Simulation summary

With DD-r2SCANH with spin-orbit coupling, we obtain for Tl2Pb2Ge2O7 (space group P-3m1) a calculated band gap of 4.26 eV.
With r²SCAN, we obtain for Mn3As2 (space group P-3m1, No. 164) a calculated band gap of 0.00 eV.
With HSE, we obtain for Mn3NbO6 (space group P1, No. 1) a calculated band gap of 1.69 eV.
Calculations on LiPS4 (space group C2/m, No. 12) with r2SCAN+rVV10 yield a calculated band gap of 2.63 eV.
With DD-r2SCANH with spin-orbit coupling, we obtain for RbBr5 (space group P6_3/mmc, No. 194) a calculated band gap of 1.81 eV.
Calculations on LaIrGe2 (space group Cmcm) with r²SCAN yield a calculated band gap of 0.00 eV.
Calculations on LiAsO3 (space group Pnma, No. 62) with HSE yield a calculated band gap of 3.58 eV.
With GGA-PBEsol, we obtain for Bi4Se3 (space group R-3m, No. 166) a calculated band gap of 0.00 eV.
With HSE, we obtain for Cu3TaTe4 (space group P-43m, No. 215) a calculated band gap of 1.86 eV.
Calculations on LiMgNiIn (space group F-43m, No. 216) with r²SCAN yield a calculated band gap of 0.00 eV.
Calculations on ZrCoC2 (space group Amm2, No. 38) with r²SCAN yield a calculated band gap of 0.00 eV.
In the lab, BaTaO2N (cubic perovskite, Pm-3m) shows a band gap of 1.8 eV (powder, diffuse reflectance). With HSE, we obtain for BaTaO2N (space group Pmc2_1, No. 26) a calculated band gap of 2.35 eV.
Calculations on Sc(CO3)F (space group Pmma, No. 51) with an optimally tuned hybrid yield a calculated band gap of 7.85 eV.
With HSE, we obtain for RhReAs2Te2 (space group P21212) a calculated band gap of 0.41 eV.
With HSE, we obtain for SnICl (space group Pnma, No. 62) a calculated band gap of 3.11 eV.
With HSE, we obtain for ZnC2N3 (space group P-1, No. 2) a calculated band gap of 3.04 eV.
Calculations on HgTeF6 (space group R3) with HSE yield a calculated band gap of 4.17 eV.
Calculations on ScAlSe2Br2 (space group P-3m1) with r2SCAN+D4 yield a calculated band gap of 2.23 eV.
Calculations on rhombohedral perovskite HgTiO3 (space group R3c, No. 161) with DD-r2SCANH with spin-orbit coupling yield a calculated band gap of 2.89 eV.
With DD-r2SCANH with spin-orbit coupling, we obtain for TlAlF4 (space group C2/c, No. 15) a calculated band gap of 7.04 eV.
With r²SCAN, we obtain for Li2Ti2CO2 (space group R-3m, No. 166) a calculated band gap of 0.00 eV.
With r2SCAN+rVV10, we obtain for RbScTe2 (space group R-3m, No. 166) a calculated band gap of 1.12 eV.
Calculations on BaGaH (space group R-3m, No. 166) with r²SCAN yield a calculated band gap of 0.00 eV.
Calculations on In4GeSiS4 (space group P-3m1, No. 164) with HSE yield a calculated band gap of 1.33 eV.